Simulation summary

Compound	Space group	Case	Method	Remark	Mean atomic volume [Å³ per atom]	measured
VRuCo2	P4/mmm	-	rSCAN	-	11.6	-
orthorhombic germanium monotelluride	Cmcm	-	LDA	doubtful: it relaxed to a cell whose proportions differ from the given one's by over 8%	28.9	GeTe (Fm-3m): volume = 27.16 Å³/atom (diffraction)
orthorhombic Sn₂Pb₃Si₃	Cmm2	-0.5% biaxial strain in the (001) plane	vdW-DF-cx	-	31.4	-
tetragonal ordered Mg₀.₅Hg₀.₅S	P4̄m2	at 2 GPa	r2SCAN	-	23.5	-